DFT results

[PET-OMat-S (machine-learned potential)] Sc2CoNiZn2 (space group Pmma): mean atomic volume = 15.1 Å³/atom
[r2SCAN] monoclinic VMoCr2C2 (space group Pm): mean atomic volume = 10.6 Å³/atom
[PBEsol] orthorhombic CeNi (space group Cmcm): mean atomic volume = 19.1 Å³/atom
[rigid-ion Morse (force field)] tetragonal Ca3SnO5 (space group I4/mcm): mean atomic volume = 14.0 Å³/atom
[LDA] delafossite CuAlO2 (space group R-3m): mean atomic volume = 9.7 Å³/atom; vs measured: volume 10.04 Å³/atom (diffraction)
[r2SCAN] HfCu4Zn (space group F-43m): mean atomic volume = 13.4 Å³/atom
[PET-OMAD-S (machine-learned potential)] orthorhombic Pt3Se (space group Cmcm), at 4 GPa: mean atomic volume = 15.8 Å³/atom
[MACE-MPA-0 (machine-learned potential)] orthorhombic MgAsP (space group C222): mean atomic volume = 22.8 Å³/atom
[PBEsol] tetragonal Hf3Ga2 (space group P4/mbm): mean atomic volume = 18.9 Å³/atom
[r2SCAN] orthorhombic Fe2Ir5Si (space group Pbam) (remark: not the ground state): mean atomic volume = 13.6 Å³/atom
[PET-MAD-S 1.6 (machine-learned potential)] φ-AgIn2, +0.75% uniaxial deformation along [001]: mean atomic volume = 22.6 Å³/atom; vs measured: unstrained AgIn2 (I4/mcm): volume 22.17 Å³/atom (diffraction)
[r2SCAN] trigonal Y3PSb2 (space group P-3m1), +0.75% equibiaxial strain in (0001): mean atomic volume = 27.6 Å³/atom
[Stillinger-Weber (force field)] trigonal CdHgZn4Te6 (space group P3m1): mean atomic volume = 30.1 Å³/atom
[PBEsol] triclinic Ge4RuP4 (space group P1): mean atomic volume = 18.0 Å³/atom
[PET-MAD-S 1.6 (machine-learned potential)] orthorhombic MgZnSeTe (space group Pmm2): mean atomic volume = 27.6 Å³/atom
[r2SCAN] monoclinic CaCu2Sn2 (space group C2/m): mean atomic volume = 21.1 Å³/atom
[r2SCAN] tetragonal Rb2SrF2I2 (space group I4/mmm): mean atomic volume = 32.1 Å³/atom
[PBEsol] FeGaIn (space group Pmmm), spins alternating (100) planes: mean atomic volume = 16.7 Å³/atom
[HSE06] tetragonal zircon BiVO4, +1.6% equibiaxial strain in (100): mean atomic volume = 14.6 Å³/atom; vs measured: unstrained BiVO4 (I41/amd): volume 14.63 Å³/atom (diffraction)
[PBEsol] cubic Sc3Te4 (space group I-43d): mean atomic volume = 24.7 Å³/atom
[PBEsol] tetragonal TaCr2Ga (space group P4/mmm): mean atomic volume = 13.7 Å³/atom
[HSE06] tetragonal Sr2IrPt3In4 (space group P-4m2), at 3 GPa: mean atomic volume = 22.3 Å³/atom
[PET-MAD-S 1.6 (machine-learned potential)] tetragonal Ag2CdSiS4 (space group I-42m): mean atomic volume = 22.3 Å³/atom
[HISS] hexagonal ordered Hf0.5Zr0.5B2 (space group P6/mmm): mean atomic volume = 9.9 Å³/atom